Computed values

DFT (LDA) run on VMo (#221) finished: V/N = 13.7 Å3/atom
MACE-MPA-0 (machine-learned potential) run on Ge3Si3C2 (#160) finished: V/N = 16.2 Å3/atom
MACE-MPA-0 (machine-learned potential) run on BaLa2SnO6 (#146) finished: V/N = 17.5 Å3/atom
vdW-DF2 run on Ba2HFCl2 (#115) finished: second-order elastic constant C33 = 55.70 GPa, second-order elastic constant C44 = 18.40 GPa, Poisson's ratio from the Hill-averaged bulk and shear moduli = 0.294, longitudinal wave speed cL in a polycrystal = 3.955 km/s, vt (polycrystal) = 2.136 km/s, elastic Debye temperature θD = 243.9 K
DD-r²SCANH run on Rb2TiCl2I4 (#12) finished: computed electronic band gap = 2.68 eV
DFT (LDA) run on CsRb5C2O6F2 (Pm) (remark: doubtful) finished: hole effective mass (harmonic mean over directions) = 4.357 m_0
DFT-r2SCAN run on hexagonal ZnTe (#186) finished: V/N = 28.6 Å3/atom; vs observed: volume 27.59 Å³/atom (diffraction)
DFT (LDA) run on Cd4Te3Se (#215) finished: hole effective mass (harmonic mean over directions) = 0.130 m_0, formation energy referenced to the F-43m phases of CdTe and CdSe = 10.27 meV/atom
DFT-r2SCAN run on Rh3Zn2Sb (P-3m1) finished: V/N = 14.5 Å3/atom
WC run on Ge5Si (#156) finished: V/N = 22.8 Å3/atom
DFT-HSE06 run on wurtzite ZnS (P63mc), -1% biaxial strain in the (10-10) plane finished: computed electronic band gap = 3.50 eV; vs observed: unstrained ZnS (2H, P63mc): band gap 3.91 eV (2 K, gap at Gamma)
vdW-DF run on CdMg2STe2 (#21) finished: heat of formation = -0.87 eV atom⁻¹
LDA+U run on CuSiO3 (#51), uniaxial strain ε = +3% along [010] (remark: not the ground state) finished: net spin moment = 0.20 μB per atom
DFT-HSE06 run on Ba2SrIn2As2P2 (#8) finished: V/N = 29.3 Å3/atom
DFT-PBEsol run on WMo2 (#227) finished: wavenumber of the lowest-lying optical phonon at the Brillouin zone centre (negative if imaginary) = 23.73 1/cm
DFT-r2SCAN run on Hf2CN4 (#164), [0001] axis strained by +2%, remaining dimensions unchanged finished: computed direct band gap = 3.149 eV
DFT-r2SCAN run on TiRu2NiAl2 (#65), with the lattice vectors of TiRu2RhAl2 finished: mean distance to the closest neighbouring atom = 2.572 angstrom, avg. NN distance at the Ni site (8 neighbors) = 2.602 angstrom
Tersoff (force field) run on 2H-SiC (#186) (remark: without LO-TO splitting) finished: highest optical phonon frequency at Γ = 990 1/cm; vs observed: SiC (3-layer polytype, F-43m): highest zone-centre phonon 795 cm⁻¹ (Raman)
DFT-r2SCAN run on Ti2W2CN (#44) finished: electron-phonon resistivity at 300 K = 51.3 μΩ-cm
DFT-PBEsol run on GeSi4C4Sn (#82), uniaxial strain ε = +0.75% along [001] finished: wavenumber of the lowest-lying optical phonon at the Brillouin zone centre (negative if imaginary) = 170.2 1/cm, mean κ_lat (T = 300 K) = 73.67 W m-1 K-1, lattice contribution to the thermal conductivity normal to the c axis at 300 K = 73.58 W m-1 K-1, c-axis lattice thermal conductivity at 300 K = 73.85 W m-1 K-1, κl,avg (300 K, no isotope scattering) = 81.64 W m-1 K-1
AM05 run on Mg2SnSiO6 (#12) (remark: doubtful) finished: hole effective mass (harmonic mean over directions) = 1.918 m_0
BEEF-vdW run on La2Ni8SiGe (#71) finished: V/N = 14.9 Å3/atom
vdW-DF-cx run on Ti2ZrS4Se2 (#156) finished: density of states within about 0.2 eV of the Fermi energy = 0.209 states/eV per atom
MACE-MPA-0 (machine-learned potential) run on ScBiS2 (C2/c), -0.8% uniaxial strain along [010] finished: wavenumber of the lowest-lying optical phonon at the Brillouin zone centre (negative if imaginary) = 34.46 1/cm